Within hybrid DFT (HSE06), LaSnF$_7$ (lanthanum tin fluoride) in P2$_1$ is found to have a theoretical direct band gap of 7.77 eV, a theoretical SOC-corrected band gap of 7.77 eV and a theoretical SOC-corrected minimum direct gap of 7.77 eV.
K2HgSe in Fm-3m was studied in hybrid DFT (HSE06), where its theoretical direct band gap equals 2.49 eV, its theoretical SOC-corrected band gap equals 2.25 eV and its theoretical SOC-corrected minimum direct gap equals 2.25 eV.
Within hybrid DFT (HSE06), Fr$_5$AuH$_4$ (francium gold hydride) in Immm is found to have a theoretical direct band gap of 2.24 eV, a theoretical SOC-corrected band gap of 2.16 eV and a theoretical SOC-corrected minimum direct gap of 2.16 eV.
Ge$_2$I$_6$Mn in P-31m was studied in hybrid DFT (HSE06), where its theoretical direct band gap equals 3.04 eV and its theoretical SOC-corrected band gap equals 2.93 eV.
C2H2Cl2N2PbS2 in P212121 was studied in r2SCAN+rVV10, where its theoretical direct band gap equals 3.11 eV and its theoretical SOC-corrected band gap equals 2.83 eV.
Within hybrid DFT (HSE06), LiNa$_3$O$_7$P$_2$ in C222$_1$ is found to have a theoretical direct band gap of 7.04 eV and a theoretical SOC-corrected band gap of 6.93 eV.
Hf$_2$N$_2$O in P1 was studied in hybrid DFT (HSE06), where its theoretical direct band gap equals 3.26 eV, its theoretical SOC-corrected band gap equals 3.14 eV and its theoretical SOC-corrected minimum direct gap equals 3.26 eV.
Within hybrid DFT (HSE06), Ni(NH$_3$)$_4$(SCN)$_2$ in C2/m is found to have a theoretical direct band gap of 5.10 eV.
GaInS$_2$Se$_2$Zn in C2 was studied in hybrid DFT (HSE06), where its theoretical direct band gap equals 2.51 eV and its theoretical SOC-corrected band gap equals 2.45 eV.
Tl3NdEr2S6 in C2/m was studied in hybrid DFT (HSE06) (remark: 4f levels left out), where its theoretical direct band gap equals 2.46 eV, its theoretical SOC-corrected band gap equals 1.99 eV and its theoretical SOC-corrected minimum direct gap equals 2.30 eV.
C$_{10}$H$_6$I$_2$ in Cc was studied in r2SCAN+rVV10, where its theoretical direct band gap equals 1.51 eV and its theoretical SOC-corrected band gap equals 1.48 eV.
C$_{16}$H$_{40}$As$_2$N$_2$Se$_6$ in P-1 was studied in r2SCAN+rVV10, where its theoretical direct band gap equals 2.43 eV.
MgCoMn$_3$O$_8$ (magnesium cobalt manganese oxide) in C2/m was studied in hybrid DFT (HSE06), where its theoretical direct band gap equals 3.08 eV.
FeGeIrO$_6$ in P-31c was studied in hybrid DFT (HSE06), where its theoretical direct band gap equals 0.74 eV.
Within hybrid DFT (HSE06), CsCr2Cl6 in P-31m is found to have a theoretical direct band gap of 0.55 eV.
Within hybrid DFT (HSE06), Na$_2$BaPuCl$_8$ (sodium barium plutonium chloride) in P2/m is found to have a theoretical direct band gap of 1.59 eV.
Within hybrid DFT (HSE06), RbMgTiF$_6$ (rubidium magnesium titanium fluoride) in Imma is found to have a theoretical direct band gap of 3.31 eV.
Within hybrid DFT (HSE06), BiCo2BP2O10 in P21/m is found to have a theoretical direct band gap of 4.94 eV and a theoretical SOC-corrected band gap of 4.72 eV.
Experimentally, La2CuSbS5 (Ima2) has a band gap of 2.06 eV. La2CuSbS5 in Ima2 was studied in hybrid DFT (HSE06), where its theoretical direct band gap equals 2.50 eV, its theoretical SOC-corrected band gap equals 2.34 eV and its theoretical SOC-corrected minimum direct gap equals 2.42 eV.
Ca$_2$HNaO$_9$Si$_3$ in P-1 was studied in hybrid DFT (HSE06), where its theoretical direct band gap equals 6.79 eV and its theoretical SOC-corrected band gap equals 6.76 eV.
BiScS$_3$ (bismuth scandium sulfide) in P2$_1$/m was studied in GW (G₀W₀@r2SCAN), where its theoretical direct band gap equals 2.40 eV, its QP renormalization factor Z$_{VBM}$ equals 0.76, its CBM quasiparticle weight Z equals 0.77, its theoretical SOC-corrected band gap equals 1.80 eV and its theoretical SOC-corrected minimum direct gap equals 2.13 eV.
Within hybrid DFT (HSE06), TiH2Br3 in P63/mmc is found to have a theoretical direct band gap of 2.40 eV.
Within hybrid DFT (HSE06), KAgY$_2$Br$_8$ (potassium silver yttrium bromide) in P2/m is found to have a theoretical direct band gap of 3.83 eV and a theoretical SOC-corrected band gap of 3.77 eV.
NaSrPaO4 in Imma was studied in hybrid DFT (HSE06), where its theoretical direct band gap equals 5.23 eV, its theoretical SOC-corrected band gap equals 5.03 eV and its theoretical SOC-corrected minimum direct gap equals 5.03 eV.
Within hybrid DFT (HSE06), BrDyH$_2$ in R-3m (remark: 4f levels left out) is found to have a theoretical direct band gap of 2.71 eV.
Within hybrid DFT (HSE06), K$_2$Na$_2$NpS$_4$ (potassium sodium neptunium sulfide) in C2/m is found to have a theoretical direct band gap of 2.78 eV.
In$_2$S$_2$Te$_2$Zn in C2 was studied in hybrid DFT (HSE06), where its theoretical direct band gap equals 1.51 eV, its theoretical SOC-corrected band gap equals 1.42 eV and its theoretical SOC-corrected minimum direct gap equals 1.42 eV.
As measured, BaTiS3 (hexagonal, P63cm) has a band gap of 0.3 eV (approximate value). As measured, BaTiS3 (quasi-1D hexagonal, P63cm) has a band gap of 0.28 eV (optical absorption). BaTiS3 in Pnma was studied in hybrid DFT (HSE06), where its theoretical direct band gap equals 0.74 eV, its theoretical SOC-corrected band gap equals 0.70 eV and its theoretical SOC-corrected minimum direct gap equals 0.71 eV.
Within hybrid DFT (HSE06), CoFeO$_6$Sb in P-31c is found to have a theoretical direct band gap of 1.94 eV and a theoretical SOC-corrected band gap of 1.94 eV.
BaCrF$_5$ (barium chromium fluoride) in C2/c was studied in hybrid DFT (HSE06), where its theoretical direct band gap equals 4.99 eV.
Ga3PSe3 in Pmn21 was studied in hybrid DFT (HSE06), where its theoretical direct band gap equals 1.66 eV and its theoretical SOC-corrected band gap equals 1.66 eV.
Br$_2$F$_4$GeRb$_2$ in I4/mmm was studied in hybrid DFT (HSE06), where its theoretical direct band gap equals 5.43 eV, its theoretical SOC-corrected band gap equals 5.13 eV and its theoretical SOC-corrected minimum direct gap equals 5.28 eV.